Formula  Symmetry  System  Method  Remark  Result  expt.
(001)-oriented orthorhombic indium monoselenide surface  Pnnm, No. 58  thickness t = 4.1 Å  PBEsol  doubtful  theoretical electronic band gap 1.18 eV  bulk InSe (phase not stated): band gap 1.25 eV
(11-20)-oriented trigonal TiSiC2 surface  P3m1, No. 156  thickness t = 4.9 Å  PBEsol  -  E_surf 2.23 J m-2  -
InGaN2  Pmn21  -  HSE06@PBE  -  theoretical electronic band gap 1.49 eV  In0.5Ga0.5N (alloy, wurtzite, P63mc): band gap 1.75 eV (film, 295 K, optical absorption)
trigonal HfSSe  P-3m1, No. 164  -  PBE  -  theoretical largest gap near EF 0.862 eV; theoretical energy gap between occupied and unoccupied states 0.862 eV  -
cubic intermetallic Mg3Sc  Pm-3m, No. 221  -  r2SCAN+SOC  -  DOS within ~0.4 eV of EF 0.794 states/eV per atom  -
ZrSi2-type hafnium digermanide  -  -  optB88-vdW  -  DOS within ~0.4 eV of EF 0.273 states/eV per atom  -
Y2Sc2InN5  R-3m  -  LDA  doubtful: it includes the strain energy of another functional's geometry  ΔEf -1.78 eV/atom  -
trigonal Cd2MgSeTe2  P3m1, No. 156  neutral tellurium vacancy (next to 4 Cd), 24-atom cell, chemical potentials of the pure elements  PBE+D3  doubtful: it includes the strain energy of another functional's geometry  formation enthalpy 2.67 eV  -
NbMo  Cmmm  (010) surface, 4.5 Å film  PBEsol  -  average nearest-neighbor distance ⟨dNN⟩ 2.642 Å; vertical distance between the film's topmost and bottommost nuclei 2.282 Å; smallest interatomic separation 2.529 Å  -
Ir2Zn11  I-43m  -  PBE  -  DOS within ~0.4 eV of EF 0.311 states/eV per atom  -
WMo2S6  Cm  sheet, 4 layers  PBE+D3(BJ)  doubtful  conduction band minimum below the vacuum level 4.14 eV  -
AgAl5S8  F-43m  neutral Al vacancy (6-fold site), 28-atom cell, from the pure elements  PET-OMat-S (machine-learned potential)  -  formation enthalpy 4.92 eV  -
triclinic AlGa3In2As3P3  P1, No. 1  -  PBE  -  harmonic average of the effective mass of holes over crystal directions 0.130 mₑ; enthalpy of mixing ΔH_mix from the C2 end members In2Ga3AlAs6 and In2Ga3AlP6 4.975 meV atom⁻¹  -
Nb2CSn MAX phase  P63/mmc  P substituting for C, 1 in 8  BLYP  -  DOS within ~0.4 eV of EF 0.517 states/eV per atom  -
(11-20)-oriented hexagonal intermetallic CoFe surface  P-6m2, No. 187  thickness t = 4.8 Å  PBE  doubtful  total magnetic moment per atom 2.27 Bohr magnetons per atom  -
antiperovskite SnCa3O  -  -  PBEsol  -  mean atomic volume 21.8 Å³/atom  volume 22.59 Å³/atom (diffraction)